Compound; Space group; System; Method; Remark; Result; experiment
trigonal Sr₂CN₂H₂; P-3m1, #164; -; PET-OMat-S (machine-learned potential); -; "shear modulus (VRH average) 21.62 GPa; Young's modulus (Voigt–Reuss–Hill average) 55.66 GPa; elastic stiffness constant C11 76.33 GPa; elastic stiffness constant C12 16.38 GPa; elastic stiffness constant C13 29.48 GPa; elastic stiffness constant C33 95.02 GPa"; -
cubic CoFe₇; Fm-3m, #225; -; SevenNet-0 (machine-learned potential); doubtful: the cell is unstable against strain in DFT; "shear modulus (VRH average) 32.89 GPa; Young's modulus (Voigt–Reuss–Hill average) 91.39 GPa; elastic stiffness constant C11 139.1 GPa; elastic stiffness constant C12 136.8 GPa; elastic stiffness constant C44 104.1 GPa; polycrystalline Poisson's ratio ν (Hill average) 0.389"; -
tetragonal MgAuZn₂Ge; I4mm, #107; -; PET-OMat-S (machine-learned potential); -; "shear modulus (VRH average) 17.50 GPa; Young's modulus (Voigt–Reuss–Hill average) 48.37 GPa; elastic stiffness constant C11 80.46 GPa; elastic stiffness constant C12 58.94 GPa; elastic stiffness constant C13 43.20 GPa; elastic stiffness constant C33 191.2 GPa"; -
cubic IrAu₇; Fm-3m, #225; -; SevenNet-l3i5 (machine-learned potential); -; "shear modulus (VRH average) 19.70 GPa; Young's modulus (Voigt–Reuss–Hill average) 56.85 GPa; elastic stiffness constant C11 188.6 GPa; elastic stiffness constant C12 155.5 GPa; elastic stiffness constant C44 22.17 GPa; polycrystalline Poisson's ratio ν (Hill average) 0.443"; -
rhombohedral SrCaLa₂CoTe₂O₁₂; R3, #146; -; MACE-MPA-0 (machine-learned potential); -; "shear modulus (VRH average) 49.30 GPa; Young's modulus (Voigt–Reuss–Hill average) 128.5 GPa; elastic stiffness constant C11 201.9 GPa; elastic stiffness constant C12 98.89 GPa; elastic stiffness constant C13 60.88 GPa; elastic stiffness constant C33 154.4 GPa"; -
tetragonal K₂MgCl₂I₂; I4/mmm, #139; -; MACE-MPA-0 (machine-learned potential); -; "shear modulus (VRH average) 9.87 GPa; Young's modulus (Voigt–Reuss–Hill average) 25.04 GPa; elastic stiffness constant C11 35.56 GPa; elastic stiffness constant C12 13.15 GPa; elastic stiffness constant C13 10.31 GPa; elastic stiffness constant C33 25.97 GPa"; -
tetragonal Sc₂NbSb; P4/mmm, #123; -; PET-OMat-S (machine-learned potential); -; "shear modulus (VRH average) 37.26 GPa; Young's modulus (Voigt–Reuss–Hill average) 97.06 GPa; elastic stiffness constant C11 109.7 GPa; elastic stiffness constant C12 83.74 GPa; elastic stiffness constant C13 49.68 GPa; elastic stiffness constant C33 150.8 GPa"; -
tetragonal FeCu₂Al₄; I4/mmm, #139; -; MACE-MPA-0 (machine-learned potential); -; "shear modulus (VRH average) 65.48 GPa; Young's modulus (Voigt–Reuss–Hill average) 167.2 GPa; energy relative to the R3m phase -15.96 meV per atom; polycrystalline Poisson's ratio ν (Hill average) 0.277; polycrystalline longitudinal elastic wave velocity v_l 6.538 km s⁻¹; transverse elastic wave velocity in the polycrystal 3.633 km s⁻¹"; -
trigonal Ba₂CaSb₂; P-3m1, #164; -; PBEsol; -; "shear modulus (VRH average) 10.18 GPa; Young's modulus (Voigt–Reuss–Hill average) 27.32 GPa; elastic stiffness constant C11 43.81 GPa; elastic stiffness constant C12 28.28 GPa; elastic stiffness constant C13 16.60 GPa"; -
hexagonal Sc₃Ir₂Ag₃; P-62m, #189; -; MACE-MPA-0 (machine-learned potential); -; "shear modulus (VRH average) 36.73 GPa; Young's modulus (Voigt–Reuss–Hill average) 97.16 GPa; elastic stiffness constant C11 145.8 GPa; elastic stiffness constant C12 68.40 GPa; elastic stiffness constant C13 67.48 GPa; elastic stiffness constant C33 125.4 GPa"; -
Zr4AuAsO2; P-6m2; -; MACE-MPA-0 (machine-learned potential); -; "shear modulus (VRH average) 45.66 GPa; Young's modulus (Voigt–Reuss–Hill average) 125.2 GPa; elastic stiffness constant C11 196.0 GPa; elastic stiffness constant C12 133.8 GPa; elastic stiffness constant C13 142.2 GPa; elastic stiffness constant C33 236.1 GPa"; -
orthorhombic RuRhCo₆; Pmm2, #25; -; MACE-MPA-0 (machine-learned potential); -; "shear modulus (VRH average) 106.5 GPa; Young's modulus (Voigt–Reuss–Hill average) 273.1 GPa; polycrystalline Poisson's ratio ν (Hill average) 0.282; polycrystalline longitudinal elastic wave velocity v_l 6.003 km s⁻¹; transverse elastic wave velocity in the polycrystal 3.310 km s⁻¹; Debye temperature from elastic wave velocities 481.0 K"; -
rhombohedral Na₃VTe₄; R3m, #160; -; MACE-MPA-0+D3(BJ) (machine-learned potential); -; "shear modulus (VRH average) 2.73 GPa; Young's modulus (Voigt–Reuss–Hill average) 7.85 GPa; elastic stiffness constant C11 24.54 GPa; elastic stiffness constant C12 18.81 GPa; elastic stiffness constant C13 19.87 GPa; elastic stiffness constant C33 23.44 GPa"; -
cubic Ti₆Tl₂O; Fm-3m, #225; -; r2SCAN; -; "shear modulus (VRH average) 55.21 GPa; Young's modulus (Voigt–Reuss–Hill average) 145.9 GPa; elastic stiffness constant C11 170.8 GPa; elastic stiffness constant C12 119.2 GPa; elastic stiffness constant C44 91.36 GPa; polycrystalline Poisson's ratio ν (Hill average) 0.322"; -
Mg3Zn3Se2Te4; P3m1; -; PBEsol; -; "shear modulus (VRH average) 17.37 GPa; Young's modulus (Voigt–Reuss–Hill average) 46.30 GPa; elastic stiffness constant C11 73.10 GPa; elastic stiffness constant C12 36.58 GPa; elastic stiffness constant C13 29.25 GPa"; -
orthorhombic LaTiO₃ (lanthanum titanium trioxide); Imma, #74; -; MACE-MPA-0 (machine-learned potential); -; "shear modulus (VRH average) 35.44 GPa; Young's modulus (Voigt–Reuss–Hill average) 99.75 GPa; polycrystalline Poisson's ratio ν (Hill average) 0.407; polycrystalline longitudinal elastic wave velocity v_l 6.023 km s⁻¹; transverse elastic wave velocity in the polycrystal 2.383 km s⁻¹; Debye temperature from elastic wave velocities 346.5 K"; -
cubic Ba₂ZnWO₆ (barium zinc tungstate); Fm-3m, #225; -; PBEsol; -; "shear modulus (VRH average) 62.56 GPa; Young's modulus (Voigt–Reuss–Hill average) 163.8 GPa; elastic stiffness constant C11 197.0 GPa; elastic stiffness constant C12 115.8 GPa; elastic stiffness constant C44 83.57 GPa"; -
orthorhombic Ta₂FeIr₃; Cmmm, #65; -; PET-OMat-S (machine-learned potential); -; "shear modulus (VRH average) 126.8 GPa; Young's modulus (Voigt–Reuss–Hill average) 329.5 GPa; polycrystalline Poisson's ratio ν (Hill average) 0.299; polycrystalline longitudinal elastic wave velocity v_l 4.898 km s⁻¹; transverse elastic wave velocity in the polycrystal 2.620 km s⁻¹; Debye temperature from elastic wave velocities 354.1 K"; -
Mn2CdGa; P4/mmm; -; SevenNet-l3i5 (machine-learned potential); -; "shear modulus (VRH average) 32.43 GPa; Young's modulus (Voigt–Reuss–Hill average) 85.74 GPa; elastic stiffness constant C11 122.6 GPa; elastic stiffness constant C12 48.33 GPa; elastic stiffness constant C13 69.71 GPa; elastic stiffness constant C33 101.8 GPa"; -
trigonal In₅GaSb₅As; P3m1, #156; -; PET-OMAD-S (machine-learned potential); -; "shear modulus (VRH average) 22.00 GPa; Young's modulus (Voigt–Reuss–Hill average) 56.70 GPa; elastic stiffness constant C11 78.57 GPa; elastic stiffness constant C12 30.05 GPa; elastic stiffness constant C13 25.41 GPa; elastic stiffness constant C33 83.58 GPa"; -
CdHg2S2Se; R3m; -; vdW-DF-cx; -; "shear modulus (VRH average) 10.61 GPa; Young's modulus (Voigt–Reuss–Hill average) 29.96 GPa; elastic stiffness constant C11 74.20 GPa; elastic stiffness constant C12 52.54 GPa; elastic stiffness constant C13 43.97 GPa; elastic stiffness constant C33 78.13 GPa"; -
orthorhombic La₂SbS; Imma, #74; -; MACE-MPA-0 (machine-learned potential); -; "shear modulus (VRH average) 33.83 GPa; Young's modulus (Voigt–Reuss–Hill average) 85.67 GPa; polycrystalline Poisson's ratio ν (Hill average) 0.266; polycrystalline longitudinal elastic wave velocity v_l 4.236 km s⁻¹; transverse elastic wave velocity in the polycrystal 2.391 km s⁻¹; Debye temperature from elastic wave velocities 254.0 K"; -
tetragonal RbNa₂AgO₂; I4/mmm, #139; in the CsNa₂AgO₂ lattice; PBEsol; -; "shear modulus (VRH average) 8.44 GPa; Young's modulus (Voigt–Reuss–Hill average) 23.22 GPa; elastic stiffness constant C11 56.45 GPa; elastic stiffness constant C12 21.47 GPa; elastic stiffness constant C13 24.86 GPa"; -
rhombohedral MgSc₂ZrO₆; R3, #146; -; r2SCAN; -; "shear modulus (VRH average) 82.90 GPa; Young's modulus (Voigt–Reuss–Hill average) 214.5 GPa; elastic stiffness constant C11 310.0 GPa; elastic stiffness constant C12 145.9 GPa; elastic stiffness constant C13 103.8 GPa"; -
monoclinic BaPd₂O₄; P2₁/m, #11; -; MACE-MPA-0 (machine-learned potential); -; "shear modulus (VRH average) 23.48 GPa; Young's modulus (Voigt–Reuss–Hill average) 63.17 GPa; polycrystalline Poisson's ratio ν (Hill average) 0.345; polycrystalline longitudinal elastic wave velocity v_l 3.879 km s⁻¹; transverse elastic wave velocity in the polycrystal 1.887 km s⁻¹; Debye temperature from elastic wave velocities 256.5 K"; -
orthorhombic Ti₂TaGe₃; Cmmm, #65; -; PET-MAD-S 1.6 (machine-learned potential); -; "shear modulus (VRH average) 48.67 GPa; Young's modulus (Voigt–Reuss–Hill average) 129.8 GPa; polycrystalline Poisson's ratio ν (Hill average) 0.334; polycrystalline longitudinal elastic wave velocity v_l 4.798 km s⁻¹; transverse elastic wave velocity in the polycrystal 2.397 km s⁻¹; Debye temperature from elastic wave velocities 316.7 K"; -
trigonal InGa₃P₃Sb; P3m1, #156; in the InGa₃As₃Sb lattice; PET-OMAD-S (machine-learned potential); -; "shear modulus (VRH average) 31.86 GPa; Young's modulus (Voigt–Reuss–Hill average) 76.76 GPa; elastic stiffness constant C11 86.64 GPa; elastic stiffness constant C12 27.00 GPa; elastic stiffness constant C13 13.57 GPa; elastic stiffness constant C33 108.8 GPa"; -
cubic LiNbRhAl; F-43m, #216; -; r2SCAN; -; "shear modulus (VRH average) 90.70 GPa; Young's modulus (Voigt–Reuss–Hill average) 229.1 GPa; elastic stiffness constant C11 239.3 GPa; elastic stiffness constant C12 122.0 GPa; elastic stiffness constant C44 121.5 GPa"; -
tetragonal CoCu₂Ni₂; I4mm, #107; -; PET-OMat-S (machine-learned potential); -; "shear modulus (VRH average) 73.52 GPa; Young's modulus (Voigt–Reuss–Hill average) 193.7 GPa; elastic stiffness constant C11 302.2 GPa; elastic stiffness constant C12 82.32 GPa; elastic stiffness constant C13 148.4 GPa; elastic stiffness constant C33 226.7 GPa"; -
tetragonal TiFePd₂; I4/mmm, #139; -; EAM (force field); -; "shear modulus (VRH average) 41.95 GPa; Young's modulus (Voigt–Reuss–Hill average) 115.4 GPa; elastic stiffness constant C11 177.2 GPa; elastic stiffness constant C12 144.0 GPa; elastic stiffness constant C13 138.4 GPa; elastic stiffness constant C33 186.9 GPa"; -
hexagonal Mn₂RhN; P-6m2, #187; -; SevenNet-0 (machine-learned potential); -; "shear modulus (VRH average) 56.25 GPa; Young's modulus (Voigt–Reuss–Hill average) 159.1 GPa; elastic stiffness constant C11 365.7 GPa; elastic stiffness constant C12 262.4 GPa; elastic stiffness constant C13 270.5 GPa; elastic stiffness constant C33 472.9 GPa"; -
Tb₃Ga₅O₁₂ garnet; -; -; SevenNet-0 (machine-learned potential); -; "shear modulus (VRH average) 74.25 GPa; Young's modulus (Voigt–Reuss–Hill average) 192.1 GPa; elastic stiffness constant C11 248.0 GPa; elastic stiffness constant C12 108.4 GPa; elastic stiffness constant C44 77.40 GPa; polycrystalline Poisson's ratio ν (Hill average) 0.293"; C44 = 96.7 GPa (single crystal, 1.4 K, ultrasound velocity)